Computed values

rutile SnO₂, (001) face, slab thickness = 9.7 Å by r2SCAN+rVV10 (remark: doubtful: it includes the strain energy of another functional's geometry) -> surface formation energy 2.39 J/m²
rhombohedral Bi, (112̄0) face, slab thickness = 13.7 Å by optB88-vdW (remark: doubtful: it includes the strain energy of another functional's geometry) -> surface formation energy 0.55 J/m²; vs measured: Bi (phase not stated): mean surface energy = 0.55 J/m² (523 K)
TiCoSi (P31m), neutral Si vacancy (next to 3 Co and 6 Ti), 27-atom cell, from the pure elements by PBEsol (remark: doubtful: it includes the strain energy of another functional's geometry) -> E_f 3.70 eV
orthorhombic Co₂P, (001) face, slab thickness = 6.5 Å by PET-OMat-S (machine-learned potential) -> surface formation energy 1.82 J/m²
CuGa₂SiN₄ (P6̄m2, no. 187) by PBEsol (remark: doubtful) -> density of states within about 0.4 eV of the Fermi energy 0.175 states/eV per atom
PdCo₂Si₆ (P3̄m1, no. 164), (101̄0) face, slab thickness = 9.8 Å by PBEsol -> surface formation energy 1.86 J/m²
GaAlO₃ (R3c, no. 161) by RPBE+D3 -> E_f -2.32 eV/atom
GaAl₃O₆ (Pm, no. 6) by PBEsol -> E_f -2.72 eV/atom
stishovite (SiO2) (P42/mnm), (100) surface, 10.5 Å film by SevenNet-l3i5+D3(BJ) (machine-learned potential) -> surface formation energy 1.54 J/m²; vs measured: SiO2 (amorphous): mean surface energy = 0.26 J/m² (296 K, total surface energy, anhydrous, heat of solution)
FeCoNi (P3m1, no. 156), (112̄0) face, slab thickness = 4.0 Å by PET-OMat-S (machine-learned potential) -> surface formation energy 2.15 J/m²
Pb₃Si₅ (R3m, no. 160), (112̄0) face, slab thickness = 10.7 Å by r2SCAN+rVV10 -> workfunction 4.59 eV
β-GaSe (P63/mmc), Zn substituting for Ga, 1 in 16 by PBE+D3(BJ) (remark: doubtful: the moment doesn't fit the electron count, so bands are partly filled on this k-mesh) -> net spin magnetic moment per cell 0.539 μB, largest local spin magnetic moment μ_spin 0.037 μB
MgCd₂SeTe₂ (P3m1, no. 156), Se-site Bi, 1/4 substitution by RPBE -> calculated energy separation between the highest filled and lowest empty states 0.000 eV
FeCl₂ (R3̄m, no. 166) by SCAN -> magnetic moment per atom 1.33 μ_B/atom; vs measured: saturation moment per atom = 1.467 μB (single crystal, in a saturating field, 4.2 K, saturation magnetisation above the metamagnetic transition)
C54 TiSi2 (Fddd), (100) surface, 3.6 Å film by optB88-vdW -> workfunction 4.10 eV; vs measured: TiSi2 (Fddd): work function = 3.95 eV
Sb₂Te₃ (Pnma, no. 62), freestanding sheet, 2 monolayers by LDA (remark: doubtful) -> electron effective mass 0.16 mₑ